Computed values

- Ga5In3N8 (space group P3m1): PBEsol volume 12.9 Å³/atom
- AlMnRuW (space group F-43m): r²SCAN volume 13.3 Å³/atom
- NbRhZn (space group I4mm): r²SCAN volume 15.1 Å³/atom
- GaInK2O4 (space group P2/m): MACE-MPA-0 (machine-learned potential) volume 13.9 Å³/atom
- L12 PdCu3 (space group Pm-3m): r2SCAN-L volume 12.7 Å³/atom [experiment: volume 12.56 Å³/atom (diffraction)]
- AtLa3O4 (space group P4/mmm): PET-MAD-S 1.6 (machine-learned potential) volume 21.3 Å³/atom
- SrAuGaN (space group P4/nmm): PBEsol volume 18.5 Å³/atom
- YAu (space group Cmcm): HSE06 volume 24.0 Å³/atom [experiment: YAu (Pm-3m): volume 22.54 Å³/atom (diffraction)]
- InNiSn (space group I4/mmm): HSE06 volume 19.3 Å³/atom
- Ba4O3 (space group P-43m), +1.2% biaxial strain in the (111) plane: HSE06 volume 32.0 Å³/atom
- HfInMgPd (space group F-43m): PET-MAD-S 1.6 (machine-learned potential) volume 18.8 Å³/atom
- ClO6PtRb (space group P312), -0.5% uniaxial strain along [0001]: optB88-vdW volume 15.0 Å³/atom
- H2LiNaS2 (space group C2): PBEsol volume 18.0 Å³/atom
- GeSi3 (space group P-4m2): optPBE-vdW volume 21.3 Å³/atom
- MnIrCoGe (space group F-43m): PBEsol volume 12.7 Å³/atom
- stannite Ag2CdSe4Sn: rev-vdW-DF2 volume 28.8 Å³/atom
- Ge2HfO8Sn (space group C2/m): PET-OMAD-S (machine-learned potential) volume 10.8 Å³/atom
- BaCu2GeSe4 (space group I222), -1.5% biaxial strain in the (001) plane: rev-vdW-DF2 volume 26.1 Å³/atom
- AsIn6N2PSb2 (space group Cm): r²SCAN volume 25.3 Å³/atom
- Br6Rb2Te (space group I4/m): vdW-DF3-opt1 volume 33.4 Å³/atom
- AsGa7N2P4 (space group R3m): r2SCAN+D3(BJ)-ATM volume 17.8 Å³/atom
- Heusler AlPd2Zr (space group Fm-3m): WC volume 16.3 Å³/atom
- HfZr3O (space group Pm-3m): MACE-MPA-0 (machine-learned potential) volume 18.8 Å³/atom
- MoTa2V3C3 (space group P3m1): HSE06 volume 11.9 Å³/atom